| formula | symmetry | case | experiment | functional | result |
|---|---|---|---|---|---|
| GeBiSbTe4 | - | atomically thin sheet, uniaxial strain of +1% in the sheet plane, transverse to the shortest primitive vector | - | DFT-PBE | lattice parameter a 4.315 Å; lattice constant b 7.580 Å; mean nearest-neighbor separation 3.010 Å; height difference Δz between the highest and lowest atoms 10.95 Å; smallest first-neighbour distance of tellurium 2.977 Å; longest Te–X distance (X = first-shell neighbor) 3.263 Å |
| Zn3InGaO6 | R3m, #160 | - | - | DFT-PBE | lattice parameter a 3.339 Å; cell parameter along the c axis 42.05 Å; ρ_calc 5.849 g/cm³; mean nearest-neighbor separation 2.003 Å; smallest first-neighbour distance of oxygen 1.928 Å; longest O–X distance (X = first-shell neighbor) 2.219 Å |
| Sm2Co2InSn3 | Cmcm, #63 | - | - | DFT-PBE | lattice parameter a 4.437 Å; lattice constant b 16.70 Å; cell parameter along the c axis 9.584 Å |
| barium dititanate | C2/m, #12 | (001) in-plane biaxial strain of +3% | unstrained BaTi2O5 (monoclinic, C2): density = 5.2 g/cm³ (single crystal) | DFT-PBE | lattice parameter a 17.55 Å; lattice constant b 4.023 Å; cell parameter along the c axis 9.343 Å; ρ_calc 4.871 g/cm³; mean nearest-neighbor separation 2.004 Å; smallest first-neighbour distance of oxygen 1.733 Å |
| cubic perovskite strontium cobaltite | - | - | a = 3.855 Å (cubic perovskite), density = 5.605 g/cm³ (perovskite, from unit-cell volume) | DFT-PBEsol | lattice parameter a 3.781 Å; ρ_calc 5.977 g/cm³; mean nearest-neighbor separation 2.047 Å; smallest first-neighbour distance of strontium 2.674 Å; longest Sr–X distance (X = first-shell neighbor) 2.674 Å |
| In4GaAlAs6 | P3m1, #156 | - | - | DFT (LDA) | lattice parameter a 4.174 Å; cell parameter along the c axis 20.47 Å; ρ_calc 5.406 g/cm³; mean nearest-neighbor separation 2.523 Å; smallest first-neighbour distance of aluminum 2.438 Å; longest Al–X distance (X = first-shell neighbor) 2.513 Å |
| WMoN2 | P63/mmc | +1.5% biaxial strain in the (0001) plane | - | DFT-PBE | lattice parameter a 2.897 Å; cell parameter along the c axis 11.43 Å; ρ_calc 12.31 g/cm³; mean nearest-neighbor separation 2.189 Å; smallest first-neighbour distance of nitrogen 2.179 Å; longest N–X distance (X = first-shell neighbor) 2.220 Å |
| cubic lanthanum titanium trioxide | Pm-3m, #221 | P = 3 GPa | LaTiO3 (Pm-3m) at ambient pressure: a = 3.92 Å (diffraction) | DFT-PBEsol | lattice parameter a 3.889 Å; ρ_calc 6.629 g/cm³; mean nearest-neighbor separation 2.105 Å; mean distance d_avg of the 6 nearest atoms from the Ti site 1.944 Å |